DFT results

PBEsol gives tetragonal NaAgGa2Se4 (I-42m) a mean electron mass of 0.10 m_e.
MACE-MPA-0+D3(BJ) (machine-learned potential) predicts that hexagonal antimony pentachloride (P6_3/mmc) has an energy of formation of -0.89 eV/atom.
PBEsol predicts that MoCoNiSi6 (Imm2) has an energy of formation of -0.33 eV/atom.
vdW-DF2 gives monoclinic Zr2TiTe6 (C2/m) (remark: doubtful: it includes the strain energy of another functional's geometry) an energy of formation of -0.69 eV/atom.
As measured, SiS2 (orthorhombic, Ibam) has a density of 2.02 g/cm³. r²SCAN+D3(BJ) predicts that CdI2-type silicon disulfide has a density of 2.818 g/cm³, a mean distance to the nearest neighbour of 2.301 Å, a lattice constant a of 3.275 Å, a lattice constant c of 5.850 Å and a shortest distance from Si to another atom of 2.301 Å.
AM05 gives orthorhombic In2B2N3P (Imm2) (remark: doubtful: it includes the strain energy of another functional's geometry) an energy of formation of -0.03 eV/atom.
TPSS predicts that Mg2Sc2Pt3 (R-3m) (+1.5% biaxial strain in the (0001) plane) has a density of states within about 0.2 eV of the Fermi level of 0.559 states/eV per atom.
Measurements on PbSb2S4 (zinkenite, F5_6 orthorhombic, Pnma) find a band gap of 1.13 eV (300 K, photoconductivity spectra). HSE06 gives PbSb2S4 (R-3m) a computed smallest direct gap of 0.966 eV and a hole mass (harmonic mean over directions) of 0.817 m_e.
r²SCAN gives cubic La2Ni2O7 (Fd-3m) an energy of formation of -2.06 eV/atom.
HSE06 predicts that tetragonal Ac2HfN2Te2 (I4/mmm) has an onset of strong absorption (10 per μm) of 2.619 eV, a reflectance at 589 nm of 28.44 %, a refractive index at 589 nm of 3.276, an extinction coefficient at 589 nm of 0.169, a refractive index at 193 nm of 2.376 and an extinction coefficient at 193 nm of 2.234.
LDA gives RhGa2 (Fm-3m) (on the lattice of RhSn2) an elastic constant C44 of 21.91 GPa, a Poisson's ratio (Hill average) of 0.170, a longitudinal speed of sound in a polycrystal of 2.769 km/s, a transverse speed of sound in a polycrystal of 1.745 km/s and an elastic Debye temperature of 207.5 K.
r²SCAN gives cubic ScAl3N4 (P-43m) an onset of strong absorption (10 per μm) of 4.629 eV, a reflectance at 589 nm of 15.56 %, a refractive index at 589 nm of 2.303, an extinction coefficient at 589 nm of 0.000, a refractive index at 193 nm of 2.790 and an extinction coefficient at 193 nm of 1.366.
LDA predicts that tetragonal Sr3ZnS4 (P4/mmm) has a volume of 23.7 Å³/atom.
Experimentally, unstrained Cs2PtI6 (Fm-3m) has a volume of 38.59 Å³/atom (diffraction). PET-MAD-S 1.6 (machine-learned potential) predicts that vacancy-ordered double perovskite cesium platinum iodide (-0.75% (111) biaxial strain) has a volume of 41.9 Å³/atom.
HSE06 gives tetragonal NaHg2GaS4 (I-42m) (+2.25% biaxial strain in (001), no Poisson relaxation) a mean distance to the nearest neighbour of 2.440 Å, a shortest distance from Na to its first shell of neighbours of 2.799 Å and a longest distance from Na to its first shell of neighbours of 2.799 Å.
MS-PBEl predicts that orthorhombic Ru3Pd3Al5Sn (Cmm2) (lattice fixed to that of Ru3Pd3Al5Ga) has a density of states within about 0.4 eV of the Fermi level of 0.217 states/eV per atom.